Computed values

crystal & symmetry & experiment & method & volume [Å³/atom] \\
\hline
CaW2Al4 & I4/mmm & - & r²SCAN & 17 \\
orthorhombic Hg$_{2}$ZnSe$_{3}$ & Imm2 & - & r²SCAN & 27 \\
beta-bismuth tetratitanate & - & volume = 12.24 Å³/atom (diffraction) & r²SCAN & 12 \\
orthorhombic LiMn$_{2}$O(PO$_{4}$)$_{2}$ & Pnma & - & r2SCAN+U & 11 \\
CrOF & Pmmn & - & r2SCAN+rVV10 & 11 \\
orthorhombic CrMnP$_{2}$ & Pmc2$_{1}$ & - & r²SCAN & 14 \\
monoclinic Cu$_{2}$WO$_{5}$ & C2/m & - & r²SCAN & 13 \\
monoclinic Hf$_{2}$Cr$_{2}$C$_{3}$ & C2/m & - & r²SCAN & 12 \\
MgAgIn14 & P4/mmm & - & r²SCAN & 25 \\
hexagonal NaBeSb & P6$_{3}$/mmc & volume = 23.10 Å³/atom (diffraction) & HSE06 & 23 \\
orthorhombic Er$_{2}$Ni$_{3}$B$_{6}$ & Cmmm & volume = 10.46 Å³/atom (diffraction) & r²SCAN & 10 \\
PrB3O6 & C2/c & volume = 10.23 Å³/atom (diffraction) & r2SCAN+rVV10 & 10 \\